Calculated properties

Calculations on tetragonal Al₂GaN₃ [No. 139] (biaxially strained by -0.8% in the (001) plane) with PET-OMat-S (machine-learned potential) yield an orientation-averaged phonon thermal conductivity at 300 K of 22.77 W/(m K), an in-plane (⊥ c) lattice thermal conductivity at 300 K of 24.95 W/(m K), a c-axis lattice thermal conductivity at 300 K of 18.41 W/(m K) and a direction-averaged lattice contribution to the thermal conductivity at 300 K with every element isotopically pure of 22.91 W/(m K). Calculations on rhombohedral ZnCN₂ [No. 166] with GGA-PBEsol (remark: doubtful: two programs disagree under PBEsol) yield an orientation-averaged phonon thermal conductivity at 300 K of 4.972 W/(m K), an in-plane (⊥ c) lattice thermal conductivity at 300 K of 3.923 W/(m K), a c-axis lattice thermal conductivity at 300 K of 7.071 W/(m K) and a direction-averaged lattice contribution to the thermal conductivity at 300 K with every element isotopically pure of 5.005 W/(m K). Calculations on MgCdTe2 [Pmn21] with PET-OMat-S (machine-learned potential) yield an orientation-averaged phonon thermal conductivity at 300 K of 4.140 W/(m K) and a direction-averaged lattice contribution to the thermal conductivity at 300 K with every element isotopically pure of 4.218 W/(m K). Calculations on Cd3ZnS2Se2 [P3m1] with PET-OMat-S (machine-learned potential) yield an orientation-averaged phonon thermal conductivity at 300 K of 6.651 W/(m K), an in-plane (⊥ c) lattice thermal conductivity at 300 K of 6.696 W/(m K), a c-axis lattice thermal conductivity at 300 K of 6.560 W/(m K) and a direction-averaged lattice contribution to the thermal conductivity at 300 K with every element isotopically pure of 6.827 W/(m K). As measured, TiO2 (I41/amd) has a thermal conductivity of 13.9 W/(m K) (film, 345 nm, in the basal plane, 295 K, beam-offset time-domain thermoreflectance). As measured, TiO2 (anatase, I41/amd) has a thermal conductivity of 5.7 W/(m K) (300 nm polycrystalline sputtered film, through-thickness, electrical conductivity below 3 S/m, pulsed light heating thermoreflectance). With r²SCAN, we obtain for anatase TiO₂ [No. 141] an orientation-averaged phonon thermal conductivity at 300 K of 11.46 W/(m K), an in-plane (⊥ c) lattice thermal conductivity at 300 K of 13.68 W/(m K) and a direction-averaged lattice contribution to the thermal conductivity at 300 K with every element isotopically pure of 11.50 W/(m K). With PET-OMAD-S (machine-learned potential), we obtain for hexagonal SnGe₅ [No. 186] (remark: metallic, and in good metals electrons carry most of the heat; the lattice part leaves out scattering by electrons, so may be too high) an orientation-averaged phonon thermal conductivity at 300 K of 13.49 W/(m K), an in-plane (⊥ c) lattice thermal conductivity at 300 K of 15.05 W/(m K), a c-axis lattice thermal conductivity at 300 K of 10.37 W/(m K) and a direction-averaged lattice contribution to the thermal conductivity at 300 K with every element isotopically pure of 14.42 W/(m K). With PET-OMAD-S (machine-learned potential), we obtain for orthorhombic AlGa₃P₃As [No. 38] an orientation-averaged phonon thermal conductivity at 300 K of 34.86 W/(m K) and a direction-averaged lattice contribution to the thermal conductivity at 300 K with every element isotopically pure of 35.88 W/(m K). With GGA-PBEsol, we obtain for CaMgC2N4 [P2/m] an orientation-averaged phonon thermal conductivity at 300 K of 9.933 W/(m K) and a direction-averaged lattice contribution to the thermal conductivity at 300 K with every element isotopically pure of 10.03 W/(m K).